NiCu17Ge2(001) surface (Pmm2) / r2SCAN (remark: on the Ni2Cu2Ge side of (001), next to Cu and Ni) / H2O dissociated-state energy with the fragments next to each other (r2SCAN meta-GGA) -1.02 eV
Cs2AgI3(013) surface (Pnma), against: Si / r²SCAN+rVV10 (remark: about 0.3 eV more on a face of like energy) / semilocal IP 5.26 eV / depth of the conduction band minimum below the vacuum level in semilocal DFT 2.10 eV
Ta9As2S6 (P-62m) / r2SCAN / ρ 10.72 g cm⁻³ / decomposition energy (negative if stable) 152 meV per atom / cohesive energy of the solid 6.34 eV/atom / DOS at EF 0.32 per eV per atom
indium borate (C2) / r2SCAN / atomic volume 10.2 Å^3/atom; vs lab value: InBO3 (R-3c): volume = 10.36 Å³/atom (296 K, diffraction)
Cr2GeSb4O13 (P-1), (001) surface / r²SCAN+U / surface energy σ 0.46 J m-2
Rb4Sr4BiV3O16 (P1) / r2SCAN / E_form -2.57 eV/atom
NaPt8 (C2/m) / r2SCAN / atomic volume 15.3 Å^3/atom
BaMg5Ge3 (Pnma) / r2SCAN / calculated band gap 0.18 eV
Sr3Zr2NbN6 (C2/m) / r²SCAN+rVV10 / ρ 6.17 g cm⁻³ / decomposition energy (negative if stable) 52 meV per atom / cohesive energy of the solid 5.95 eV/atom / DOS at EF 0.16 per eV per atom
Y4N3F3 (I2_13), neutral vacant N site, μ_N at the N-rich limit / r2SCAN / E_form 3.68 eV
wolframite-type nickel molybdate (P2/c) / HSE06 / magnetic moment 0.00 μB per atom
La12ThAl3N6 (P4/mmm) / r2SCAN / magnetic moment 0.00 μB per atom
K4SnSe4 (P-43n) / r²SCAN+rVV10 / ρ 3.23 g cm⁻³ / decomposition energy (negative if stable) -42 meV per atom / cohesive energy of the solid 3.20 eV/atom; vs lab value: K4SnSe4 (orthorhombic): density = 3.13 g/cm³ (single crystal, calculated from X-ray cell)
BaNiC2 (P4/mmm), no spin / r2SCAN / atomic volume 21.2 Å^3/atom
CuTe (P63mc) / r²SCAN+rVV10 / atomic volume 24.4 Å^3/atom; vs lab value: CuTe (Pmmn): volume = 22.45 Å³/atom (diffraction)
Cs2CaZnCl6 (Fm-3m) / r²SCAN+rVV10 / E_form -2.26 eV/atom
RhPt5Ge2 (P2_1/m) / r2SCAN / atomic volume 15.1 Å^3/atom
A-type dysprosium oxide / a search for hops corrected in HSE06 (with a learned potential, which alone relaxed some or all structures) (remark: here with no correction for the supercell's size) / HSE06 migration barrier of interstitial Cu along the lowest-energy path 0.68 eV
TaNi2 (I4/mmm) / r2SCAN / magnetic moment 0.00 μB per atom
Ti3O3N2 (Cmc21) / HSE06 / calculated band gap 2.80 eV
Lu7YInAl7O24 (P-1) / PBE0 / E_form -3.33 eV/atom
ThZr5GeN2Te (Pmmn) / r2SCAN / atomic volume 18.9 Å^3/atom
rock-salt LaTe (Fm-3m) / r2SCAN / B0 58 GPa; vs lab value: bulk modulus = 60.6 GPa
Li9Ta11N16(0001) surface (R-3m), slab: large / r2SCAN / energy of hydrogen adsorption with the regularized-restored SCAN (r²SCAN) functional 0.12 eV